Computed values

Compound	Space group	Case	Functional	Remark	Result	expt.
Au2Ga2S3Se	C2, no. 5	-	PBEsol	-	volume per atom 21.3 Å³ per atom	-
InAl3P2As2	P-4m2, no. 115	+2% uniaxial strain parallel to [110]	DD-RSH-CAM	-	calculated min. direct gap 1.985 eV	-
Cu3BiS2Te2	Cmm2, no. 35	-	HSE06	-	calculated band gap Eg 0.00 eV	-
Ba4Ra2As3I3	P-1, no. 2	-	HSE06	-	E_form -1.66 eV per atom	-
Ti4MgCd	Cmmm, no. 65	-	r2SCAN	-	Γ-point frequency of the computational cell's topmost phonon branch 310.0 cm^-1; energy relative to the composition-weighted average of Ti2Mg and Ti2Cd in their I4/mmm forms -27.11 meV per atom	-
TiSi3C4	P-4m2, no. 115	-	LDA	doubtful: it includes the strain energy of another functional's geometry	E_form -0.12 eV per atom	-
Ca8AgAu3	P422	-	HSE06	-	E_form -0.45 eV per atom	-
antifluorite dilithium oxide	-	shear strain of +6.75% between the [001] and [110] directions	r2SCAN	-	elastic strain energy 7.206 meV per atom; shearing stress (τ) 4.273 GPa	-
Al4PAs2Sb	P-42m, no. 111	-	mBJ	-	hole eff. mass (directional harmonic avg.) 0.312 m_e	-
α-copper(I) gallium oxide	-	-0.8% uniaxial strain parallel to [0001]	r2SCAN	-	mean transverse strain ε_trans 0.249 %	-
CV2	P-3m1	-1.2% uniaxial strain along [11-20]	GFN1-xTB (tight binding)	-	volume per atom 10.7 Å³ per atom	unstrained CV2 (Pbcn): volume = 10.99 Å³/atom (diffraction)
Mg2CoSn	P63/mmc	-	SevenNet-0 (machine-learned potential)	-	C44 39.00 GPa; isotropic Poisson ratio (VRH) 0.342; longitudinal wave speed cL in a polycrystal 5.053 km s⁻¹; transverse wave speed cT in a polycrystalline solid 2.476 km s⁻¹; elastic-constant Debye temperature TD 314.9 K	-
NiPdZn10	C2/m	-	PBEsol	without LO-TO splitting	highest-frequency Γ mode without LO–TO splitting 229 cm^-1	-
Ir3In	Pm-3m, no. 221	-	SG4	-	bulk elastic modulus 285 GPa	-
CsScCdCl6	P312, no. 149	-	PBEsol	doubtful	hole eff. mass (directional harmonic avg.) 6.234 m_e	-
Pb2CdSSe2	P-3m1, no. 164	-	HSE06	-	volume per atom 26.2 Å³ per atom	-
Sc2InAlN4	P2/m, no. 10	-	SG4	-	volume per atom 10.9 Å³ per atom	-
NbPt6Sn	P4/mmm	-	r2SCAN	-	electronic DOS in a window of about ±0.2 eV centered on the Fermi energy 0.597 states/eV per atom	-
NiPd5In2Sn4	Immm, no. 71	-	HISS	-	electronic DOS in a window of about ±0.4 eV centered on the Fermi energy 0.223 states/eV per atom; energy relative to the composition-weighted average of Ni3InSn2 and Pd3InSn2 in their P6/mmm forms 12.74 meV per atom	-
Y4GaAs5	Imm2, no. 44	-	HSE06	doubtful: it includes the strain energy of another functional's geometry	E_form -1.03 eV per atom	-
Sr2Sc2InGa	Imma, no. 74	-	HSE06	-	calculated band gap Eg 0.15 eV	-
TaNb3AsBi3	Pmm2, no. 25	uniaxially strained by +2.4% along [010], zero transverse strain	HSE06	-	calculated band gap Eg 0.00 eV	-
Fe2AlSi	P4/mmm	-3.6% biaxial strain in the (100) plane	PBEsol	-	volume per atom 10.3 Å³ per atom	-
YAg2Si2	I4/mmm, no. 139	-	BEEF-vdW	-	lowest optical-branch frequency at the BZ center (negative for an imaginary mode) 86.39 cm^-1	-
Na2BaSiS4	I-42m, no. 121	-	SCAN	-	electron effective mass 0.48 m_e	-
B2CSe	I-42d, no. 122	-	PET-OMat-S (machine-learned potential)	-	C44 191.6 GPa; isotropic Poisson ratio (VRH) 0.169; longitudinal wave speed cL in a polycrystal 9.554 km s⁻¹; transverse wave speed cT in a polycrystalline solid 6.028 km s⁻¹; elastic-constant Debye temperature TD 918.4 K	-
Ba2Sb	I4/mmm, no. 139	uniaxially strained by -1.5% along [110], zero transverse strain	PET-OMat-S (machine-learned potential)	-	elastic strain energy 1.287 meV per atom; uniaxial stress σ (positive in tension) -0.638 GPa	-
PbF4 (lead(IV) fluoride)	I4/mmm, no. 139	+1.5% biaxial (001) strain at constant perpendicular cell length	LDA	-	calculated min. direct gap 1.887 eV	-
BaZn2GaSn	I4mm, no. 107	-	r2SCAN	-	mass density 6.377 g/cm^3; mean NN distance 2.830 angstrom; unit-cell parameter a 4.599 angstrom; length of lattice vector c 11.24 angstrom; average Ga-site bond length (5 nearest neighbors) 2.661 angstrom	-
Mn2CoPt9	P-3m1, no. 164	-	optB88-vdW	not the ground state; doubtful: it includes the strain energy of another functional's geometry	E_form -0.21 eV per atom	-
Mo3Ni	Cmmm	-	r2SCAN	-	resistivity ρ at 300 K 15.8 micro-ohm cm	-
Cs2VI3F	Immm, no. 71	+3% uniaxial strain parallel to [010]	PBEsol	-	magnetization M 0.43 Bohr magnetons per atom	-